Mg4CsPAs2 (space group P4/mmm), under an applied pressure of 1.5 GPa
functional: HISS
theoretical smallest direct gap: 2.100 eV

Ba3As2P4N8O6 (space group P-1), uniaxially strained by -1.2% along [001]
functional: r²SCAN
theoretical smallest direct gap: 4.328 eV

AlSr2AsO6 (space group Fm-3m), uniaxially strained by -1% along [111]
functional: r2SCAN+D3(BJ)-ATM
theoretical smallest direct gap: 2.359 eV

Ga6PAs4Sb (space group Pmm2)
functional: OFR2
theoretical smallest direct gap: 0.582 eV

MgZn3S2Se2 (space group R3m)
functional: M06-HF
theoretical smallest direct gap: 7.742 eV

ordered Hf0.2Zr0.8Se2 (space group P-3m1)
functional: r2SCAN+rVV10
theoretical smallest direct gap: 1.336 eV

CaSbO2Cl (space group P21/m), +1% biaxial strain in the (001) plane
functional: GW (G₀W₀@HSE06)
theoretical smallest direct gap: 5.874 eV

chalcopyrite MgSiAs2 (space group I-42d), under an applied pressure of 0.5 GPa
functional: HSE
theoretical smallest direct gap: 1.790 eV
lab value: MgSiAs2 (I-42d) at ambient pressure: optical gap = 1.83 eV (at an unstated temperature)